| Compound | Space group | System | experimental value | Theory | Remark | Result |
|---|---|---|---|---|---|---|
| WMo2S2Se4 | Cm | - | - | r2SCAN+D3(BJ) | - | calculated energy gap 1.05 eV |
| Sc2Zn5Ga | Amm2 | - | - | WC | - | DOS within ~0.2 eV of E_F 0.464 states/eV per atom |
| Ru2PO5 | I41/amd | on the lattice of Fe2PO5 | - | SCAN+rVV10 | - | DOS within ~0.4 eV of E_F 0.163 states/eV per atom |
| LuScC3N6 | Cm | - | - | mBJ | - | calculated energy gap 3.06 eV |
| CrTiNbN3 | I4mm | - | - | GGA-PBEsol | not the ground state | length of lattice vector a 3.012 Å; lattice constant c 12.61 Å; mass per unit volume 6.817 g/cm³; average nearest-neighbour interatomic distance 2.031 Å |
| post-aragonite CaCO3 | Pmmn | at 2 GPa | CaCO3 (R-3c) at ambient pressure: volume 12.14 Å³/atom (diffraction) | rSCAN | - | atomic volume 10.2 Å3/atom |
| Nb₅AlC₂ | P6̄m2 | - | - | PET-OMat-S (machine-learned potential) | - | formation energy per atom -0.39 eV/atom |
| In₄Hf₂GeO₁₂ | P1 | - | - | r2SCAN meta-GGA | - | formation energy per atom -2.45 eV/atom |
| Y₃As₂Bi | P3̄m1 | P3m1 ordering, 33% unlike pairs | - | MACE-MPA-0 (machine-learned potential) | - | formation energy per atom -1.32 eV/atom |
| ZrFe₂In | P4/mmm | - | - | r2SCAN meta-GGA | doubtful: it relaxed to a cell whose proportions differ from the given one's by over 8%; without LO-TO splitting | ω_max(Γ) 223 cm^-1 |
| Cs₂PbHgCl₆ | P4/mmm | P4/mmm ordering, 67% unlike pairs | - | PET-OMat-S (machine-learned potential) | - | atomic volume 34.4 Å3/atom |
| RbAg₂TlSe₂ | P3̄m1 | - | - | TPSSh | - | calculated energy gap 0.73 eV |
| Mg6CdAl | P4/mmm | - | - | GGA-PBEsol | without LO-TO splitting | ω_max(Γ) 263 cm^-1 |
| InAl₅P₂As₄ | P3m1 | -1.5% biaxial (0001) strain at constant perpendicular cell length | - | GGA-PBEsol | - | directionally averaged hole effective mass (harmonic mean) 0.271 m_0; median photon energy hν for optical transitions 4.340 eV; energy relative to the unstrained structure 6.028 meV atom⁻¹; mean in-plane stress σ_∥ (positive = tensile) -2.874 GPa |
| Na₃TaSe₃Te | Cmc2₁ | - | - | GGA-PBEsol | - | directionally averaged hole effective mass (harmonic mean) 0.598 m_0 |
| Li2Ba2AsBi | P-6m2 | - | - | HSE06 hybrid DFT | - | calculated direct gap E_g,dir 1.198 eV; directionally averaged hole effective mass (harmonic mean) 0.248 m_0 |
| Bi₄Ge₃O₁₂ | I4/mmm | - | Bi4Ge3O12 (eulytite, I-43d): band gap 4.1 eV (298 K, approximate value) | TASK | - | calculated energy gap 2.43 eV |
| BeMn₃Te₄ | P4̄m2 | - | - | EV93 | - | net magnetic moment μ 0.00 μB/atom |
| CsPo | Pbam | +3% (001) biaxial strain | - | TASK | - | electron band mass 1.33 m_0 |
| HfV₃CN₂ | Imm2 | lattice fixed to that of HfNb₃CN₂ | - | r2SCAN meta-GGA | - | DOS within ~0.2 eV of E_F 0.698 states/eV per atom |
| ZrMoCN | R3m | at 3 GPa | - | r2SCAN meta-GGA | - | DOS within ~0.2 eV of E_F 0.361 states/eV per atom; average band velocity magnitude at E_F 5.102 10⁵ m/s |
| CuZnS₂ | P3m1 | - | - | r2SCAN meta-GGA | - | reflectance at 589 nm 4.366 %; n(589 nm) 1.114; optical constant k at λ = 589 nm 0.436; n(193 nm) 2.553; optical constant k at λ = 193 nm 1.601 |
| Au₈Ag | I4/mmm | - | - | SCAN+rVV10 | - | DOS within ~0.2 eV of E_F 0.245 states/eV per atom |
| Sc₂TaMn₂ | Cmmm | - | - | BEEF-vdW | - | net magnetic moment μ 0.25 μB/atom |